DFT results

| crystal | symmetry | case | method | remark | result | observed |
|---|---|---|---|---|---|---|
| Cs$_2$RbAsF$_6$ | Fm$\bar{3}$m | Pb$_{\mathrm{As}}$, 1 in 4 | HISS | - | computed largest gap near E$_F$ 3.535 eV; computed energy gap between occupied and unoccupied states 1.704 eV; total spin moment per cell 1 μ_B; maximum local spin moment 0.277 μ_B | - |
| Cd$_2$GeSiP$_4$ | I$\bar{4}$ | - | HSE06 hybrid DFT | - | computed largest gap near E$_F$ 2.088 eV; computed energy gap between occupied and unoccupied states 2.088 eV | - |
| beta-CuCNS | R3m | In substituting for Cu, 1 in 8 | GW (G0W0 from r2SCAN) | - | computed largest gap near E$_F$ 3.173 eV; computed energy gap between occupied and unoccupied states 3.173 eV | undoped CuCNS (beta, hexagonal (rhombohedral), R3m): band gap = 3.6 eV (powder, UV-visible absorption) |
| HgZnSeTe | P1 | neutral v$_{\mathrm{Se}}$ (next to 2 Hg and 2 Zn), 32-atom cell | r2SCAN meta-GGA | - | computed largest gap near E$_F$ 1.019 eV; computed energy gap between occupied and unoccupied states 1.019 eV | - |
| MgZn$_3$S$_2$Se$_2$ | R3m | - | OFR2 | - | computed largest gap near E$_F$ 1.661 eV; computed energy gap between occupied and unoccupied states 1.661 eV | - |
| Ga$_3$P$_2$As | Pm | Te$_{\mathrm{As}}$ (site 1 of 2), 25% Te | r2SCAN+D4+SOC | - | computed largest gap near E$_F$ 1.415 eV; computed energy gap between occupied and unoccupied states 0.000 eV | - |
| HgGa$_2$Se$_3$Te | P1 | neutral v$_{\mathrm{Ga}}$ (site 2 of 2), 35-atom cell | HSE06 hybrid DFT | - | computed largest gap near E$_F$ 1.043 eV; computed energy gap between occupied and unoccupied states 1.043 eV; total spin moment per cell 1 μ_B; maximum local spin moment 0.320 μ_B | - |
| In$_7$P$_3$As$_4$ | Imm2 | - | r2SCAN+rVV10 | - | computed largest gap near E$_F$ 0.483 eV; computed energy gap between occupied and unoccupied states 0.483 eV | - |
| SrBiFeTiO$_6$ | R3 | F$_{\mathrm{O}}$ (next to 1 Fe and 1 Ti), 1 in 24 | DD-r2SCANH | not the ground state | computed largest gap near E$_F$ 2.104 eV; computed energy gap between occupied and unoccupied states 0.371 eV; total spin moment per cell 19 μ_B; maximum local spin moment 4.139 μ_B | - |
| Cu2CdSiS2Te2 | C2 | - | DFT-LDA | - | computed largest gap near E$_F$ 0.502 eV; computed energy gap between occupied and unoccupied states 0.502 eV | - |
| chalcopyrite CdGeAs$_2$ | I$\bar{4}$2d | C$_{\mathrm{Ge}}$, 1 in 8 | HSE06 hybrid DFT | - | computed largest gap near E$_F$ 0.425 eV; computed energy gap between occupied and unoccupied states 0.425 eV | undoped CdGeAs2 (chalcopyrite, I-42d): band gap = 0.54 eV |
| Li$_2$MnTeO$_6$ | R3 | P$_{\mathrm{O}}$ (site 2 of 2), 8.33% P | HSE06 hybrid DFT | doubtful | computed largest gap near E$_F$ 0.489 eV | - |
| CdS | Cm | In$_{\mathrm{Cd}}$ (site 6 of 6), 1 in 18 | HSE06 hybrid DFT | doubtful: the k-mesh, or the interpolation on it, may be too coarse | computed largest gap near E$_F$ 1.589 eV | undoped CdS (phase not stated): band gap = 2.43 eV (298 K, direct, bulk value) |
| HgZn$_2$SSe$_2$ | I$\bar{4}$m2 | neutral Se$_{\mathrm{S}}$, 30-atom cell | HSE06 hybrid DFT | - | computed largest gap near E$_F$ 1.410 eV; computed energy gap between occupied and unoccupied states 1.410 eV | - |
| Zn7S4Se3 | R3 | - | DFT-LDA | - | computed largest gap near E$_F$ 1.440 eV; computed energy gap between occupied and unoccupied states 1.440 eV | - |
| WMo$_3$STe$_7$ | P1 | - | DD-r2SCANH | - | computed largest gap near E$_F$ 1.005 eV; computed energy gap between occupied and unoccupied states 1.005 eV | - |
| Bi$_2$S$_2$Te | R3m | - | rev-vdW-DF2 | - | computed largest gap near E$_F$ 0.611 eV; computed energy gap between occupied and unoccupied states 0.611 eV | - |
| HfZrSn$_2$O$_8$ | Pm | neutral Zr$_{\mathrm{Sn}}$ (site 1 of 2), 24-atom cell | DFT-LDA | - | computed largest gap near E$_F$ 3.186 eV; computed energy gap between occupied and unoccupied states 3.186 eV | - |
| KIO$_3$ | R3c | Cd$_{\mathrm{K}}$, 1 in 6 | BEEF-vdW | - | computed largest gap near E$_F$ 2.628 eV; computed energy gap between occupied and unoccupied states 0.000 eV | undoped KIO3 (P1): optical gap = 4.02 eV (single crystal, 298 K, optical absorption edge) |
| Mg$_2$CdZn$_5$O$_8$ | P3m1 | neutral Zn$_{\mathrm{Mg}}$ (site 1 of 2), 48-atom cell | GW (G0W0 from PBE) | - | computed largest gap near E$_F$ 1.367 eV; computed energy gap between occupied and unoccupied states 1.367 eV | - |
| rhombohedral LiNbO$_3$ | R3c | Rh$_{\mathrm{Li}}$, 1 in 14 | HSE12s | - | computed largest gap near E$_F$ 2.660 eV; computed energy gap between occupied and unoccupied states 2.660 eV; total spin moment per cell 2 μ_B; maximum local spin moment 1.659 μ_B | undoped LiNbO3 (R3c): optical gap = 3.8 eV (optical absorption) |
| CoPS | Pmn2$_1$ | - | r2SCAN+rVV10 | - | computed largest gap near E$_F$ 0.378 eV; computed energy gap between occupied and unoccupied states 0.378 eV | CoPS (pyrite-type derivative, tetragonal): band gap = 0.4 eV (298 K) |
| Bi$_2$SSeCl$_2$ | P3m1 | - | rev-vdW-DF2 | - | computed largest gap near E$_F$ 1.372 eV; computed energy gap between occupied and unoccupied states 1.372 eV | - |
| K3HWOS4 | Pmn21 | vanadium substitutional on W, sublattice concentration 1/4 | HSE06 hybrid DFT | - | computed largest gap near E$_F$ 2.313 eV; computed energy gap between occupied and unoccupied states 0.973 eV; total spin moment per cell 1 μ_B; maximum local spin moment 0.268 μ_B | - |
| CsZnAs | P63/mmc | - | BEEF-vdW | - | computed largest gap near E$_F$ 0.376 eV; computed energy gap between occupied and unoccupied states 0.376 eV | - |
| Al$_4$C$_2$SSe | I$\bar{4}$ | - | vdW-DF3-opt2 | - | computed largest gap near E$_F$ 1.479 eV; computed energy gap between occupied and unoccupied states 1.479 eV | - |
| cubic perovskite SrSiO$_3$ | - | - | HISS | - | computed largest gap near E$_F$ 6.289 eV; computed energy gap between occupied and unoccupied states 6.289 eV | - |
| Cd$_3$ZnS$_3$Te | R3m | - | HSE06 hybrid DFT | - | computed largest gap near E$_F$ 1.732 eV; computed energy gap between occupied and unoccupied states 1.732 eV | - |
| monoclinic BaBiO$_3$ | C2/m | - | rVV10 | - | computed largest gap near E$_F$ 0.333 eV; computed energy gap between occupied and unoccupied states 0.333 eV | - |
| Mg$_2$Cd$_3$Zn$_3$S$_8$ | Pm | - | DFT (PBEsol) | - | computed largest gap near E$_F$ 1.686 eV; computed energy gap between occupied and unoccupied states 1.686 eV | - |
| La$_2$NiZnO$_6$ | C2/m | neutral H$_{\mathrm{i}}$, 40-atom cell | r2SCAN+rVV10 | - | computed largest gap near E$_F$ 0.683 eV; computed energy gap between occupied and unoccupied states 0.148 eV | - |
| Co$_2$P$_2$O$_7$ | P2$_1$/c | neutral v$_{\mathrm{O}}$ (site 1 of 4), 44-atom cell | M05-2X | not the ground state | computed largest gap near E$_F$ 9.304 eV; computed energy gap between occupied and unoccupied states 9.304 eV; total spin moment per cell 24 μ_B; maximum local spin moment 2.826 μ_B | - |